Computed values

Calculations on Cd3Zn2S3Te2(010) (Cm) (slab thickness = 8.3 Å) with HISS yield a computed band-gap energy of 3.0 eV.
Calculations on hexagonal U2N3(0001) (slab thickness = 17.0 Å) with PBEsol+SOC yield a specific surface energy of 1.3 J/m².
With r2SCAN+D4, we obtain for a free-standing 2D crystal of Sb2SSe2 (R-3m) (1L) a computed band-gap energy of 0.8 eV. When Sb2SSe2 (alloy, Pnma) is measured, the band gap is 1.25 eV (nanostructure, optical absorption).
With PBEsol+SOC, we obtain for β-Po(0001) (slab thickness = 12.6 Å) (remark: doubtful) an electronic density of states near the Fermi level (within about 0.2 eV) of 0.808 states/eV per atom.
Calculations on Cd8Se3STe4 (Pm) with DFT-PBEsol yield a mean atomic volume of 31 Å^3/atom.
Calculations on a neutral Ti-on-Rh antisite in Ti4Rh3 (R-3) (28-atom host supercell, Rh-rich regime) with TM (remark: doubtful: it includes the strain energy of another functional's geometry) yield a formation energy of 2.3 eV.
Calculations on a substitutional Li impurity at the Cu site in ZrRh2Cu (Fm-3m) (1 in every 8 substituted) with DFT-r2SCAN yield a lattice constant a of 6.216 Å, an average distance from the dopant site to its 8 nearest neighbors of 2.688 Å and a change in cell volume per atom of -0.001 %.
Calculations on a substitutional Nb impurity at the Zr site in ZrTiZnGa (I-4m2) (1 in every 8 substituted) with r2SCAN+SOC (remark: doubtful: it includes the strain energy of another functional's geometry) yield a substitution energy of 0.3 eV.
With DFT-r2SCAN, we obtain for Hf2RuAl3(10-10) (P63/mmc) (slab thickness = 9.0 Å) a specific surface energy of 1.8 J/m².
With HSE12s, we obtain for Rb2HOCl(010) (P21/m) (slab thickness = 8.8 Å) an ionisation energy of 6.1 eV.
Calculations on Co3Ni2Si5(110) (P4/mmm) (slab thickness = 5.9 Å) with DFT-HSE06 yield an E_vac − E_F of 5.0 eV.
With DFT-r2SCAN, we obtain for a substitutional Cd impurity at the Ca site (6-fold site) in Ca5Ir3O12 (P-62m) (1 in every 10 substituted) an electronic density of states near the Fermi level (within about 0.4 eV) of 0.552 states/eV per atom.
Calculations on a substitutional Ti impurity at the Mn site in a sheet of MnAsSe4 (with 16.7% titanium) with DFT-PBEsol yield an electronic density of states near the Fermi level (within about 0.4 eV) of 0.349 states/eV per atom, a spin polarization P close to the Fermi level of 2.91 %, a net spin magnetization integrated over the cell of 11.03 Bohr magnetons and a largest on-site spin moment of 2.578 Bohr magnetons.
Calculations on a substitutional Ge impurity at the In site in InPO4 (I41/amd) (1 in every 6 substituted) with DD-RSH-CAM (remark: doubtful) yield a computed maximum bandgap in the neighbourhood of the Fermi energy of 2.797 eV. Measurements on undoped InPO4 (orthorhombic, Cmcm) find a band gap of 4.5 eV.
Calculations on Au3Cu2(110) (I4/mmm) (slab thickness = 6.0 Å) with DFT-PBEsol yield an electronic density of states near the Fermi level (within about 0.2 eV) of 0.344 states/eV per atom.
With DFT-PBEsol, we obtain for Zr2CoSi (Pmc21) an elastic Debye temperature θ_D of 381.8 K.
With DFT-PBEsol, we obtain for Ca2Zn7Cu5Ge4 (Fmm2) a bulk modulus B_0 of 84 GPa.
With PET-OMat-S (machine-learned potential), we obtain for the (010) surface of Y2IrSi (Amm2) (10.3 Å film) a specific surface energy of 1.1 J/m².
Calculations on Zr3RuZn2 (P-3m1) with DFT-PBEsol yield a formation energy of -0.4 eV/atom.
Calculations on BaPtSn3 (Fmm2) with MS-PBEl yield an electronic density of states near the Fermi level (within about 0.4 eV) of 0.360 states/eV per atom.
Calculations on Ag substituting for Pt (next to 12 Pt) in MgPt7 (Fm-3m) (1 in 28) with OFR2 yield an electronic density of states near the Fermi level (within about 0.4 eV) of 1.005 states/eV per atom.
Calculations on NbAl4 (Cm) with DFT-PBEsol yield an electronic density of states near the Fermi level (within about 0.4 eV) of 0.444 states/eV per atom.
With DFT-HSE06, we obtain for Ni2CuAl5(11-20) (R3m) (slab thickness = 4.2 Å) (remark: doubtful: it includes the strain energy of another functional's geometry) a specific surface energy of 1.4 J/m².
With DFT-PBEsol, we obtain for a (11-20)-oriented film of Ca2Mg2Cu (about 8 Å thick, orientation given in the ordered crystal's axes, with strontium in place of the outermost calcium) a ⟨d_NN⟩ of 2.763 Å, a vertical distance between the top and bottom atoms of 5.812 Å and a distance from a substituted site to the nearest host atom in the film of 3.012 Å.
With DFT-PBEsol, we obtain for SrRhZnIn(11-20) (R3m) (slab thickness = 6.6 Å) an electronic density of states near the Fermi level (within about 0.2 eV) of 0.617 states/eV per atom.
With DFT-r2SCAN, we obtain for a neutral vacant Al site in L12 ScAl3 (Pm-3m) (32-atom host supercell, Sc-rich regime) a formation energy of 0.9 eV.
With r2SCAN-L, we obtain for ScTa2Ga4(101) (I4/mmm) (slab thickness = 12.6 Å) (remark: doubtful: it includes the strain energy of another functional's geometry) a specific surface energy of 1.5 J/m².
With DFT-r2SCAN, we obtain for a neutral Mn-on-vanadium antisite in VMnAl2 (P4/mmm) (calculated in a cell of 32 atoms) (remark: doubtful) an average outward movement of the atoms coordinating the defect site of 0.014 Å and a greatest distance moved by any host atom of 0.046 Å.
Calculations on a neutral vacant Br site in a sheet of ZrSHBr (calculated in a cell of 48 atoms) with DFT-r2SCAN yield a vertical distance between the top and bottom atoms of 3.624 Å, an average outward movement of the atoms coordinating the defect site of -0.028 Å and a greatest distance moved by any host atom of 0.124 Å.
With DFT-r2SCAN, we obtain for a neutral vacant Bi site in SrBiAs (Cmcm) (supercell size: 30 atoms, reference: pure elements) (remark: doubtful: the cells may differ in a second way, such as a distortion that only some of them made, so their differences needn't come from the stated change) a formation energy of 0.6 eV.
Calculations on a substitutional Zn impurity at the Al site (next to 6 Al and 8 Cu) in CoCu3Al4 (P4/mmm) (1 in every 16 substituted) with SOGGA (remark: doubtful: it includes the strain energy of another functional's geometry) yield a substitution energy of 0.0 eV.
Calculations on Mg3Y3RhAgCu (P3) with optPBE-vdW yield an electronic density of states near the Fermi level (within about 0.4 eV) of 0.772 states/eV per atom.